According to DFT-PBE, WMoS4 (P-6m2, No. 187) (uniaxial strain ε = +2% along [11-20]) has a calculated direct gap Eg,dir of 1.456 eV. In experiments on unstrained WMoS4 (alloy, P63/mmc), the smallest direct gap is 1.85 eV (photoluminescence).

According to DFT-PBE, a sheet of ZrSnS2Se2 (+1.2% biaxial strain in its plane) has a density of states within about 0.2 eV of the Fermi energy of 0.161 states/eV per atom, a strain energy of 2.533 meV/atom and a mean normal membrane stress (tension positive) of 0.847 N/m.

According to PET-OMat-S (machine-learned potential), indium mononitride (P-6m2, No. 187) (at 3 GPa) has a volume of 13.3 Å^3/atom. When InN (P63mc) at ambient pressure is measured, the volume is 15.39 Å³/atom (diffraction).

At the DFT-PBEsol level, ScAlSi2O7 (C2, No. 5) shows a theoretical density of 3.459 g/cc, an average nearest-neighbor distance ⟨dNN⟩ of 1.698 Å, a lattice constant a of 6.277 Å, a unit cell dimension b of 8.153 Å, a c lattice constant of 4.603 Å and a lattice angle β of the conventional cell of 101.9 deg.

At the CHGNet 0.3.0 (machine-learned potential) level, cubic perovskite barium metatitanate (-1.5% biaxial strain parallel to (110)) shows a strain energy of 5.804 meV/atom and a mean in-plane normal stress in the tension-positive convention of -4.827 GPa.

According to PET-OMAD-S+D3(BJ) (machine-learned potential), Ir2ZnB2 (I4/mmm) (-1.2% biaxial strain in the (001) plane) has a volume of 10.6 Å^3/atom. When unstrained Ir2ZnB2 (I4/mmm) is measured, the volume is 11.08 Å³/atom (diffraction).

At the PBE+U level, Gd2NdRhGa10 (Pmmm, No. 47) shows a lattice constant a of 4.240 Å, a unit cell dimension b of 4.294 Å and a c lattice constant of 15.58 Å.

According to DFT-PBEsol, BiBa2NbO6 (P4/mmm, No. 123) has a volume of 15.6 Å^3/atom.

According to DFT (LDA), ReSTe (P63mc, No. 186) has a ΔEf of -0.13 eV per atom.

At the MACE-MPA-0 (machine-learned potential) level, AsPO5 (Cc, No. 9) shows a volume of 15.3 Å^3/atom. As measured, AsPO5 (P212121) has a volume of 11.14 Å³/atom (diffraction).

At the PET-OMat-S (machine-learned potential) level, Mg2CdZnTe4 (Pm, No. 6) (remark: without LO-TO splitting) shows a highest Γ-point phonon frequency of 264 1/cm.

At the hybrid DFT (HSE06) level, sodium lanthanum titanate (I-42m, No. 121) (+1.2% biaxial strain parallel to (001)) shows a calculated direct gap Eg,dir of 3.518 eV.